We ran DFT-PBE on ordered Ti2PI0.5Br0.5 [P-6m2] (2 + 2 superlattice) and found that its formation energy is -0.7 eV/atom.
When an atomically thin sheet of BiScSe2Te (two layers, turned 180°, Te over a deeper Se) is calculated with DFT (LDA), the work function is 6.4 eV.
When Cu4PtNiCo2 [P4mm] (1 + 1 superlattice) is calculated with EAM (force field), the bulk modulus is 137 GPa.
We ran SevenNet-0 (machine-learned potential) on Mg4S2TeSe [R3m] (2 + 2 superlattice) and found that its formation energy is -1.2 eV/atom.
We ran optB86b-vdW on an atomically thin sheet of molybdenum disulphide (two layers, turned 180°, S over Mo) and found that its ionization potential is 5.6 eV.
We ran PET-OMAD-S (machine-learned potential) on MoTiSi2 [P-6m2] and found that its elastic constant C44 is 159.1 GPa, its highest zone-centre vibration of the computed cell is 435.2 cm⁻¹, its Poisson's ratio (Hill average) is 0.316, its longitudinal speed of sound in a polycrystal is 6.582 km/s, its transverse speed of sound in a polycrystal is 3.416 km/s and its elastic Debye temperature is 465.7 K.
We ran DFT (LDA) on tetragonal tungsten disilicide and found that its density of states within about 0.4 eV of the Fermi level is 0.122 states/eV per atom, its shear modulus (Hill average) is 205.2 GPa, its Young's modulus (Hill average) is 478.8 GPa, its elastic constant C11 is 457.0 GPa, its elastic constant C12 is 128.0 GPa and its elastic constant C13 is 103.4 GPa. Measurements on it find a shear modulus of 204 GPa, a Young's modulus of 468 GPa, a C11 of 442.8 GPa, a C12 of 121.7 GPa and a C13 of 81 GPa.
We ran LAK on CoCuAl2 [P21] and found that its density of states within about 0.4 eV of the Fermi level is 0.314 states/eV per atom.
We ran PBE+D3(BJ) on an atomically thin sheet of indium monosulfide (two layers, parallel, S over S) and found that its binding energy of the two layers is 0.179 J/m².
We ran PBE+D3(BJ) on an atomically thin sheet of Sb2SeTe2 (two layers, turned 180°, Se over a deeper Te) (remark: doubtful) and found that its ionization potential is 4.4 eV.
When MoWN2 [P-3m1] (1 + 1 superlattice) is calculated with SCAN, the computed band gap is 0.0 eV.
We ran PBE+D3(BJ) on AlPS2Se2 [P-4] and found that its hole mass (harmonic mean over directions) is 0.961 m_e.
We ran DFT-PBEsol on ZrSc2As2SeS [Pmm2] (2 + 2 superlattice) and found that its mean distance from Se to its 4 nearest neighbours is 2.676 Å.
We ran GW (G0W0 from PBE) on ordered Sn0.25Ge0.25Si0.5O2 [Pm] (1 + 1 superlattice) and found that its computed band gap is 4.5 eV.
When a sheet of IrO2 (two layers, turned 180°, O over O) is calculated with r2SCAN+D3(BJ), the work function is 6.7 eV.
We ran PET-MAD-S 1.6 (machine-learned potential) on ordered Ga0.5Al0.5As0.75Sb0.25 [C2] and found that its formation energy is -0.4 eV/atom.
When ordered RhSi0.5Ge0.5 [Pmc2_1] (3 + 3 superlattice) is calculated with DFT-PBEsol, the density of states within about 0.4 eV of the Fermi level is 0.369 states/eV per atom.
When SiGe [Pmma] (2 + 2 superlattice) is calculated with GFN1-xTB (tight binding), the volume is 23 Å³/atom.
We ran DFT-PBEsol on ZrTi2VSi2Ge2 [Pmmm] (2 + 2 superlattice) and found that its density is 5.983 g/cm³, its mean distance to the nearest neighbour is 2.578 Å, its lattice constant a is 3.621 Å, its lattice constant b is 4.440 Å, its lattice constant c is 15.17 Å and its mean distance from Si to its 12 nearest neighbours is 2.783 Å.
When HfBiZn [P4/mmm] (1 + 1 superlattice) is calculated with PET-OMat-S (machine-learned potential) (remark: doubtful: it relaxed to a cell whose proportions differ from the given one's by over 8%), the shear modulus (Hill average) is 14.21 GPa, the Young's modulus (Hill average) is 38.26 GPa, the Poisson's ratio (Hill average) is 0.346, the longitudinal speed of sound in a polycrystal is 2.394 km/s, the transverse speed of sound in a polycrystal is 1.161 km/s and the elastic Debye temperature is 135.1 K.
We ran HSE06@PBE on PbSnS2 [Pmn2_1] (2 + 2 superlattice) and found that its computed band gap is 1.5 eV. In the lab, PbSnS2 (Pnma) shows an optical gap of 1.05 eV.
We ran optB88-vdW on NiCoHf [Imma] (1 + 1 superlattice) (remark: doubtful: it includes the strain energy of another functional's geometry) and found that its formation energy is -0.4 eV/atom.
When an atomically thin sheet of PtSSe (two layers, turned 180°, Se over Pt) is calculated with PBE+D3(BJ), the binding energy of the two layers is 0.485 J/m².
We ran DFT-PBEsol on an atomically thin sheet of BiSnSbTe4 (two layers, turned 180°, Te over Sb) and found that its ionization potential is 4.8 eV.